First-principles data

With r2SCAN, we obtain for TiMo3Sn2 (P3m1, #156) a volume of 19.9 Å³ per atom. Calculations on Mo4NH2 (Pbam, #55) with r2SCAN yield a volume of 10.2 Å³ per atom. Calculations on Ag2MgHfO4 (Pbcn, #60) with r2SCAN yield a volume of 13.5 Å³ per atom. With HSEsol, we obtain for KNa2Sb (Pmmn, #59) a volume of 33.5 Å³ per atom. Calculations on RhSbS3 (Pnma, #62) with vdW-DF3-opt2 yield a volume of 19.5 Å³ per atom. With r2SCAN, we obtain for Mg3Ru2In5 (Cm, #8) a volume of 23.6 Å³ per atom. With r2SCAN, we obtain for YAlB4 (Pbam) a volume of 10.2 Å³ per atom. Calculations on Ag5Sb (P-62c, #190) (no spin) with r2SCAN+rVV10 yield a volume of 18.3 Å³ per atom. Calculations on Cu2Zr2O5 (P-1, #2) with r2SCAN yield a volume of 14.8 Å³ per atom. Calculations on Ba3Sr6La6Al6Re4O35 (Immm) with r2SCAN yield a volume of 12.8 Å³ per atom. With r2SCAN, we obtain for perovskite SrVO3 a volume of 11.3 Å³ per atom. As measured, SrVO3 (Pm-3m) has a volume of 11.32 Å³/atom (diffraction). Calculations on CrFeP2 (Pmn21, #31) with r2SCAN yield a volume of 12.3 Å³ per atom. With r2SCAN+rVV10, we obtain for In3AlBi4 (P-42m) a volume of 30.1 Å³ per atom. Calculations on In2RuMoSe6 (P-1, #2) with r2SCAN+rVV10 yield a volume of 24.4 Å³ per atom. Calculations on TaMn2C2 (R-3m, #166) with r2SCAN yield a volume of 10.8 Å³ per atom. With r2SCAN, we obtain for Ga2GeO5 (P-1, #2) a volume of 10.6 Å³ per atom.